DFT results

crystal & space group & system & theory & remark & result & measured \\
\hline
K3Ta2AsS11 & Cc & - & DFT (LDA) & - & volume 22.5 Å³ per atom & volume 24.22 Å³/atom (100 K, diffraction) \\
α-Mn2O3 & Pbca & - & vdW-DF-cx & in its own antiferromagnetic order & net magnetic moment 0.00 μB per atom & - \\
211 MAX phase Nb2AlC & - & - & revPBE & the same as without the splitting, since it is a metal in revPBE & highest phonon at Γ with LO-TO splitting 626 cm⁻¹ & - \\
kagome Fe3Sn2 & - & - & r²SCAN+rVV10, corrected for spin-orbit coupling & - & formation energy 0.04 eV per atom & - \\
BeBr2 & Ibam & - & SCAN & - & computed band gap 5.93 eV & - \\
Cs2W3O9(TeO3) & P63 & - & PBE0 & - & computed band gap 4.89 eV & - \\
chalcopyrite CuGaSe2 & I-42d & using the r²SCAN-relaxed structure & CAM-B3LYP & - & computed band gap 3.81 eV & band gap 1.7 eV (chalcopyrite, 298 K) \\
Cu3Au-type ScPt3 & - & - & B3LYP & - & net magnetic moment 0.07 μB per atom & - \\
BiCuOSe & P4/nmm & - & BLYP & - & computed least direct gap 0.08 eV & - \\
TlTaS3 (thallium tantalum sulfide) & Pnma & - & B3LYP & - & computed least direct gap 1.99 eV & optical gap 0.78 eV (at an unstated temperature) \\
CsCl-type TlBr & Pm-3m & - & r²SCAN+rVV10 & - & longitudinal speed of sound 2.41 km/s; transverse speed of sound 1.26 km/s; Debye temperature 134 K & longitudinal speed of sound 2.139 km/s (CsCl type, single crystal, 300 K, Hill average of single-crystal constants, ultrasonic pulse), transverse speed of sound 1.096 km/s (CsCl type, single crystal, 298 K, Hill average of single-crystal constants, ultrasonic pulse), Debye temperature 116 K (cubic, single crystal) \\
Pb2(VO)3(SeO3)5 & Pnma & at the r2SCAN+U geometry & LC-ωPBE & - & computed least direct gap 9.59 eV & - \\
CeB4 (cerium boride) & P4/mbm & - & rev-vdW-DF2 & - & formation energy -0.63 eV per atom & - \\
TiRh & P4/mmm & - & optB86b-vdW & - & spin moment of Ti 0.00 μB & - \\
Ga2Sn2S5 (gallium tin sulfide) & Pna2_1 & - & vdW-DF3-opt2 & - & formation energy -0.64 eV per atom & - \\
C15 HoRh2 & - & - & optB86b-vdW & - & lattice constant a 7.457 Å & a = 7.425 Å (diffraction) \\
M'-YTaO4 & P2/c & on the r2SCAN structure & G₀W₀@HSE06 & - & computed least direct gap 7.12 eV & YTaO4 (C2/c): band gap 5.0 eV (transmittance) \\
dolerophanite (Cu2O(SO4)) & - & - & DFT-r2SCAN & - & formation energy -1.07 eV per atom & formation enthalpy -223.8 kcal/mol, or -1.213 eV/atom (single crystal, 298 K) \\
alpha-Cr2O3 & - & - & vdW-DF-cx & - & elastic constant C33 341 GPa; elastic constant C44 150 GPa; elastic constant C66 85.3 GPa & C33 362 GPa (single crystal), C44 159 GPa (eskolaite, 298 K) \\
Cu2MnAl Heusler alloy & Fm-3m & - & RPBE & - & formation energy -0.15 eV per atom & - \\
Ge & - & - & r²SCAN+D3 & - & computed least direct gap 0.49 eV & - \\
AlB2-type ZrB2 & - & - & revPBE+D3 & - & volume 9.9 Å³ per atom & volume 10.18 Å³/atom (diffraction) \\
L21 Pd2TiIn & - & - & PBE+D3 & - & net magnetic moment 0.00 μB per atom & - \\
Ta2AlC MAX phase & P63/mmc & - & DFT (LDA) & the same as without the splitting, since it is a metal in LDA & highest phonon at Γ with LO-TO splitting 691 cm⁻¹ & - \\